DFT results

TmCu2In (Fm-3m); r2SCAN; volume 17.7 Å³/atom; vs experiment: volume 17.25 Å³/atom (diffraction)
Sr2TiSnO6 (P4mm), (001) biaxial strain, ε = +2.25%; LDA (remark: doubtful); hole mass (harmonic mean over directions) 1.103 m_e
Bi3SbTe6 (Pm); PBE+D3(BJ); lattice constant a 7.548 Å; lattice constant b 4.356 Å; lattice constant c 10.37 Å; density 7.602 g/cm³; mean distance to the nearest neighbour 3.067 Å
Ga4TeSe2S (P3m1), P3m1 order with 0% unlike pairs; PBE+D3(BJ); volume 24.9 Å³/atom
ScInAlN3 (C2/m); LDA; energy of formation -1.17 eV/atom
FeNi5O6 (C2/m), +2% biaxial strain in the (001) plane; PBEsol (remark: not the ground state); density of states within about 0.4 eV of the Fermi level 0.898 states/eV per atom; spin polarisation near the Fermi level -57.44 %; largest spin moment on one atom 3.788 μB
Ti2CoPtSi2 (P2_1/m); SevenNet-0 (machine-learned potential) (remark: without LO-TO splitting); top optical phonon 379 cm-1
CrTiNbN3 (P3m1), (0001) biaxial strain, ε = -1%; PBEsol; net moment 0.37 μB/atom
hcp Cu, (0001) biaxial strain, ε = -1.6%; PBEsol; density of states within about 0.2 eV of the Fermi level 0.322 states/eV per atom; mean Fermi velocity 10.10 10⁵ m/s; energy relative to the unstrained cell 6.736 meV/atom; mean in-plane stress, positive in tension -5.600 GPa
GeS2 (I-42d); PBE; calculated smallest direct gap 2.543 eV
ordered WS1.5Se0.5, two-dimensional structure, uniaxial strain of +4% parallel to the shortest primitive vector; PBE (remark: doubtful); electron affinity 3.87 eV
chalcopyrite ZnGeP2, uniaxially strained by +1.5% along [001]; r2SCAN+D3(BJ); mean electron mass 0.35 m_e
MgZn5O6 (Cm), (001) biaxial strain, ε = -0.8%; LDA; hole mass (harmonic mean over directions) 0.565 m_e; energy relative to the unstrained cell 0.801 meV/atom; mean in-plane stress, positive in tension -1.435 GPa
Sc6SSe4Te4, sheet; PBEsol0; calculated smallest direct gap 2.617 eV
NbMnCoIn (F-43m); PBE; density of states at the Fermi level 0.193 states/eV per atom; mean Fermi velocity 1.614 10⁵ m/s
NaI (Fm-3m), at 1.5 GPa; GW (G0W0 from PBE); calculated smallest direct gap 5.752 eV; vs experiment: NaI (Fm-3m) at ambient pressure: band gap 5.9 eV (300 K, Tl-activated scintillator)
WZ GaAs, strained +4.5% in shear between [11-20] and [1-100]; HSE06@PBE; calculated smallest direct gap 1.041 eV; vs experiment: unstrained GaAs (sphalerite, F-43m): band gap 1.42 eV (298 K)
Sn2HfRuO6 (P4/mmm), at 16 GPa; PBEsol; net moment 0.08 μB/atom
Mo6PtAl (Pm-3), uniaxially strained by +2.25% along [111]; MACE-MPA-0 (machine-learned potential); volume 15.8 Å³/atom
ordered Nb0.5Ta0.5Si2 (Pmma); SevenNet-0 (machine-learned potential) (remark: without LO-TO splitting); top optical phonon 348 cm-1
ordered Ga0.5Al0.5Sb (Cm), uniaxially strained by +1.5% along [010]; r2SCAN; volume 29.4 Å³/atom
ordered Mg0.25Zn0.75O (Amm2); PBE (remark: doubtful); mean electronic relative permittivity 4.186; long-wavelength refractive index (mean over directions) 2.046
ZrCrN2 (P4/mmm), (001) biaxial strain, ε = +2.25%; PBEsol; density of states within about 0.2 eV of the Fermi level 0.379 states/eV per atom; mean Fermi velocity 5.425 10⁵ m/s; spin polarisation near the Fermi level 26.99 %; largest spin moment on one atom 2.627 μB; energy relative to the unstrained cell 17.67 meV/atom; mean in-plane stress, positive in tension 11.72 GPa
Sn3Ge3N8 (Pm), -1.5% biaxial strain in the (001) plane; PET-OMat-S (machine-learned potential); volume 14.3 Å³/atom